Calculated properties

formula; space group; case; theory; volume [Å³/atom]; lab value
BaRhO6Br; P312; -; MACE-MPA-0+D3(BJ) (machine-learned potential); 15.6; -
GaBPAs; R3m; -; PET-MAD-S 1.6 (machine-learned potential); 16.8; -
Pt5SnSb; P4/mmm; external pressure of 12 GPa; OFR2; 16.5; -
CoRh3Bi4P4; P1; -2% biaxial strain in the (100) plane; CHGNet 0.3.0 (machine-learned potential); 19.7; -
CrPd6Au2; C2/m; -; r²SCAN; 15.5; -
Y3As2Bi; P-3m1; P3m1 ordering, 33% unlike pairs; MACE-MPA-0 (machine-learned potential); 26.9; -
YCu4Ga; Cmmm; -; r²SCAN; 15.0; -
La2Pd6In; P-3m1; -; SevenNet-0 (machine-learned potential); 20.6; -
Zr2O; P-3m1; -; HSE06; 15.9; -
Sc3AlN4; R-3m; -; optB88-vdW; 10.7; -
Au5Cd4; I4/mmm; -; PBEsol; 18.2; -
bcc Ar; -; -; LDA; 30.7; -
Mn23Si6; Fm-3m; external pressure of 1.5 GPa; PBEsol; 11.3; -
Pt4Al; I4/m; -; r²SCAN; 15.0; -
NbS2; I41/a; -; r²SCAN; 20.6; -
BaSrIrMg; R3m; -1.2% equibiaxial strain in (0001); r²SCAN; 36.9; -
PaRu2In; Fm-3m; -1.6% biaxial strain in the (001) plane; PBEsol; 17.9; -
BaHfBi2O8; C2/m; -; r²SCAN; 15.9; -
Sc2Al3SiGe; P-1; P-1 ordering, 100% unlike pairs; r²SCAN+D3(BJ); 16.9; -
WSnPt2S8; C2/m; -; PBEsol; 21.3; -
Ir8Li3ZnGe4; I4/mmm; -; r²SCAN; 13.2; -
ZnIn8; I4/mmm; external pressure of 2 GPa; r²SCAN; 24.0; -
TaVSi6C8; Pm; -1.5% [100] uniaxial strain; r²SCAN; 10.9; -
In5P2AsSb2; I-4m2; -; PBEsol; 29.5; -
B6NP5; Pmm2; -; PET-MAD-S 1.6 (machine-learned potential); 10.7; -
Ca4ZnO5; I4; +1% biaxial strain in the (001) plane; HSE06; 13.3; -
RuO4; C2/c; external pressure of 1.5 GPa; r²SCAN+D3(BJ); 13.5; -
stannite Cu2CdSiTe4; I-42m; -1.2% biaxial strain in the (110) plane; HSE06; 27.8; -
C6H20Cl2N2O10; C2/c; external pressure of 1.5 GPa; PET-OMat-S+D3(BJ) (machine-learned potential); 8.0; C6H20Cl2N2O10 (C2/c) at ambient pressure: volume = 8.63 Å³/atom (150 K, diffraction)
Al4As3Sb; R3m; -; GFN1-xTB (tight binding); 22.6; -
TiPt4S3Se7; P3m1; -; r²SCAN+D3(BJ); 20.6; -
MgCdHg4Se2Te4; C2; -; r²SCAN+rVV10; 29.5; -